DFT results

Experimentally, SrO2 (I4/mmm) has a volume of 13.76 Å³/atom (diffraction). At the r2SCAN+rVV10 level, SrO2 (space group Pnma) shows a cell volume per atom of 14.8 Å3/atom.
According to r2SCAN, the (11-21) facet of hcp hafnium has a surface energy γ of 2.13 J/m^2.
According to r2SCAN, SnGe2O6 (space group C2/c) has a static dielectric constant ε0 of 7.9.
According to r2SCAN, ZrCoSi (space group Imm2, No. 44) has a cell volume per atom of 15.0 Å3/atom.
According to r2SCAN, the (201) facet of La8YSc7O24 (space group P-1, No. 2) has a surface energy γ of 1.20 J/m^2.
At the PBEsol level, LaBi (space group Fm-3m) shows a theoretical density of 8.20 g/cc, a formation energy with respect to competing phases of -158 meV/atom and a total DOS at the Fermi energy of 0.14 per eV per atom.
At the r2SCAN+rVV10 level, the (01-15) facet of bismuth arsenide (space group R3m, No. 160) shows a surface energy γ of 0.52 J/m^2.
According to HSE06+D3, Hg3BeTe4 (space group P-43m, No. 215) has a net magnetic moment μ of 0.00 μB per atom.
According to r2SCAN, PbMg18Hg17S36 (space group C2, No. 5) has a G of 15 GPa and a Young's modulus E of 43 GPa.
According to HSE06, CsNdCdTe3 (space group Cmcm, No. 63) (remark: 4f levels left out) has a calculated minimum direct band gap of 2.22 eV and a bandgap calculated with spin–orbit coupling (SOC) of 1.90 eV.
At the PBEsol level, Cr at infinite dilution in YZr2N3 (space group I4/mmm, No. 139) shows a Cr solution enthalpy of 0.55 eV, an E_sol(Cr) at the solubility limit of 0.97 eV and a change in crystal volume on incorporating a single chromium impurity of -10.6 Å^3.
At the r2SCAN level, Ti3Ta2C4 (space group P-3m1, No. 164) shows a calculated bandgap energy of 0.00 eV.
According to r2SCAN, the (021) surface of CaSc5Pd6 (space group Cmmm) has an electron work function of 3.05 eV.
According to r2SCAN, the (201) surface of LaCu3Si2 (space group C2/m) has an electron work function of 3.26 eV.
According to the study of adsorption in HSE06+D4 (starting from r2SCAN's structures), the (110) facet of CsCl-type LaZn has a HSE06-D4 adsorption energy of COOH of -1.92 eV, an adsorption energy of COOH relative to that of HCOO at the HSE06-D4 level of 1.44 eV and a HSE06-D4 adsorption energy of HCOO of -3.36 eV.
At the HSE06 level, HgZn3Se4 (space group P-43m, No. 215) shows a calculated bandgap energy of 1.66 eV.
According to r2SCAN+rVV10, Ca3Bi2O (space group Cmcm) has a theoretical density of 5.83 g/cc, a formation energy with respect to competing phases of 38 meV/atom, a cohesion energy of 4.12 eV/atom and a total DOS at the Fermi energy of 0.13 per eV per atom.
According to r2SCAN, K2Nb3Se6 (space group R32, No. 155) has a net magnetic moment μ of 0.00 μB per atom.
According to r2SCAN, La5Ni2Al3 (space group Cmcm, No. 63) has an average energy of a set of vacancies of 1.31 eV.
According to r2SCAN, the (111) facet of Na2Sr6Ni (space group Fm-3m, No. 225) (spin-paired calculation) has a surface energy γ of 0.29 J/m^2.
At the r2SCAN level, the (111) facet of CoNiGa2 (space group Fm-3m, No. 225) shows a surface energy γ of 1.72 J/m^2.
According to r2SCAN, YNi3Ge2 (space group C2/m, No. 12) has a calculated bandgap energy of 0.00 eV.
At the r2SCAN+rVV10 level, the (510) facet of CdIn4Sb4S (space group Cm, No. 8) shows a surface energy γ of 0.53 J/m^2.
At the r2SCAN level, the (011) facet of V3GaC (space group Cmcm, No. 63) shows an electron work function of 4.21 eV.
According to r2SCAN, SrGaAs (space group Pnma, No. 62) has a theoretical density of 4.94 g/cc, a formation energy with respect to competing phases of 19 meV/atom, a cohesion energy of 3.46 eV/atom and a total DOS at the Fermi energy of 0.05 per eV per atom.
According to r2SCAN, the (111) surface of Ag7ZnCr8Hf8S32 (space group Fmm2) has a surface energy γ of 0.72 J/m^2.
At the r2SCAN level, Pr2Pt3Ga5 (space group Ibam) shows a formation energy of -1.00 eV/atom.
According to r2SCAN, NaTc3As2 (space group C2/m, No. 12) has a theoretical density of 7.12 g/cc, a formation energy with respect to competing phases of -33 meV/atom, a cohesion energy of 4.58 eV/atom and a total DOS at the Fermi energy of 0.45 per eV per atom.
At the r2SCAN level, the (001) surface of CaSc2Au3 (space group P4/mmm) shows a surface energy γ of 1.07 J/m^2.
At the r2SCAN level, β-copper gallium oxide shows a formation energy of -1.34 eV/atom.
According to PBEsol, the (100) surface of Y12Cu5In (space group Immm) has an electron work function of 3.01 eV.
According to r2SCAN, Tm3Al4 (space group Immm) (remark: 4f moments left out; the magnetic order is undecided) has a net magnetic moment μ of 0.13 μB per atom.